Computed values

formula & space group & system & lab value & method & remark & result \\
\hline
Sr₂ZrGeO₆ & Fm-3m, #225 & at 5 GPa & - & LAK & - & calculated bandgap energy 5.13 eV \\
B2 CoFe & - & +2.4% uniaxial strain along [001] & unstrained CoFe (Pm-3m): saturation moment per atom = 2.4 μB (nearly complete atomic order) & DFT (PBE) & - & net magnetic moment μ 2.27 μB per atom \\
Mg₂ZnO₃ & P-6m2, #187 & - & - & r2SCAN meta-GGA & - & a-axis lattice constant 3.475 Å; unit-cell edge length c 12.71 Å; D_calc 4.046 g/cm³; mean distance to the closest neighbouring atom 2.007 Å; minimum first-shell coordination distance d_min of Mg 2.007 Å; longest Mg–neighbour distance in the first coordination sphere 2.130 Å \\
Co₂RuO₄ & Imma, #74 & +2% uniaxial strain along [010] & - & DFT (PBE) & - & mean atomic volume 10.3 Å3/atom \\
BN & P-6m2, #187 & +0.75% shear strain between [1-100] and [0001] & unstrained BN (hexagonal, AA' stacking, P63/mmc): highest zone-centre phonon = 1367 cm⁻¹ (infrared spectroscopy) & rev-vdW-DF2 & doubtful: differences from other cells or methods may come from unequal k-meshes, smearings or other settings; without LO-TO splitting & highest-frequency Γ mode without LO–TO splitting 1345 cm-1 \\
Sc2Ti2S7 & C2/m & - & - & DFT (PBEsol) & - & average distance from the S site to the atoms in its nearest-neighbour shell 2.417 Å \\
Fe₃Co & Cmmm, #65 & - & - & DFT-LDA & - & density of states N(E) averaged over approximately E_F ± 0.2 eV 1.353 states/eV per atom; average v_F 2.728 10⁵ m/s; DOS spin polarization near E_F -7.00 %; largest atomic spin magnetic moment 2.122 μ_B \\
In₂SeS & - & two-dimensional structure & - & DFT (PBEsol) & - & reciprocal of the direction-averaged inverse hole effective mass 4.404 mₑ; average in-plane Young's modulus of the sheet 51.74 N/m \\
Ba2HgAl2O6 & R-3m & - & - & HSE06@PBE & - & calculated bandgap energy 2.53 eV \\
SnGeSe₂ & - & two-dimensional structure, -1% uniaxial strain along a shortest lattice vector & - & DFT-LDA & doubtful: the k-points may have missed a band edge, or a crossing of bands & E_vac − E_VBM 4.63 eV \\
PNbS4 & I-4 & - & - & SevenNet-l3i5 (machine-learned potential) & without LO-TO splitting & highest-frequency Γ mode without LO–TO splitting 391 cm-1 \\
TlInSSe & P4/mmm, #123 & - & - & DFT (PBE) & - & mean atomic volume 25.5 Å3/atom \\
AlBP₂ & P-6m2, #187 & on the lattice of AlBAs2 & - & PBE+D3(BJ) & - & mean distance to the closest neighbouring atom 2.147 Å; average nearest-neighbor distance at the 3-coordinate P site 2.175 Å \\
L10 NiFe & P4/mmm & +1.5% biaxial strain in the (001) plane & unstrained NiFe (alloy, Fm-3m): saturation moment per atom = 1.64 μB (magnetic induction) & AM05 & - & net magnetic moment μ 1.63 μB per atom \\
W₃MoS₈ & Pmm2, #25 & - & - & PBE+D3(BJ) & - & mean atomic volume 17.4 Å3/atom \\
CoCuAl & P3m1 & - & - & MACE-MPA-0 (machine-learned potential) & - & Voigt–Reuss–Hill shear modulus 55.93 GPa; VRH Young's modulus 147.7 GPa; elastic tensor component C11 213.8 GPa; elastic tensor component C12 94.43 GPa; elastic tensor component C13 90.02 GPa; elastic tensor component C33 259.8 GPa \\
Na₂LaNdO₄ & I-4m2, #119 & +3% uniaxial strain along [110] & - & DFT (PBEsol) & doubtful: the cell may not be fully relaxed & uniaxial stress (+ tensile, − compressive) 3.247 GPa \\
InGa₃AlSb₅ & Imm2, #44 & -1.2% biaxial strain in the (001) plane & - & PBE+D4 & - & mean atomic volume 29.9 Å3/atom \\
GaSb & - & - & - & PW91 & - & mean atomic volume 29.8 Å3/atom \\
CaBaTi₂O₆ & P4/mmm, #123 & - & - & SevenNet-l3i5+D3(BJ) (machine-learned potential) & - & mean atomic volume 12.2 Å3/atom \\
Sc₃InGaN₅ & I4mm, #107 & +1% uniaxial strain along [001] & - & DFT (PBEsol) & - & avg. transverse strain ε_T -0.249 % \\
Pd₂GeSi & Pmma, #51 & - & - & optB88-vdW & - & calculated bandgap energy 0.00 eV \\
TlCrS₂ & R-3m, #166 & - & TlCrS2 (phase not stated): saturation moment per atom = 0.497 μB (powder, 3 K) & DFT (PBE) & not the ground state & net magnetic moment μ 0.00 μB per atom \\
Ga₂AlP₂Sb & Imm2, #44 & - & - & DFT (PBE) & - & mean atomic volume 23.7 Å3/atom \\
NaHZnSiO₄ & P2₁2₁2₁, #19 & +0.75% biaxial strain in the (100) plane & - & DFT (PBEsol) & - & electron effective mass 0.44 mₑ \\
wurtzite AlP & P63mc & - & - & DFT-LDA & - & Voigt–Reuss–Hill shear modulus 45.49 GPa; VRH Young's modulus 116.8 GPa; elastic tensor component C11 157.6 GPa; elastic tensor component C12 63.71 GPa; elastic tensor component C13 47.80 GPa \\
FeAsCl & Pmn2₁, #31 & at 2.5 GPa & - & GW (G0W0 from PBE) & - & calculated direct band gap 0.577 eV \\
Ga₄B₂N₃P₃ & P3m1, #156 & - & - & DFT (PBEsol) & - & density of states N(E) averaged over approximately E_F ± 0.4 eV 0.153 states/eV per atom \\
BiAlO3 & R3 & - & - & DFT (PBE) & - & E_form -1.92 eV per atom \\
Mn6AlGaC2 & P4/mmm & on the lattice of Mn6InGaC2 & - & DFT (PBE) & - & net magnetic moment μ 0.91 μB per atom \\
Bi₂RuAlO₆ & Fm-3m, #225 & - & - & DFT (PBE) & doubtful & largest atomic spin magnetic moment 0.469 μ_B \\
Sr₂GaMnO₅F & Pmmm, #47 & +1.5% shear strain between [100] and [001] & - & HSE06 hybrid DFT & not the ground state & net magnetic moment μ 0.30 μB per atom \\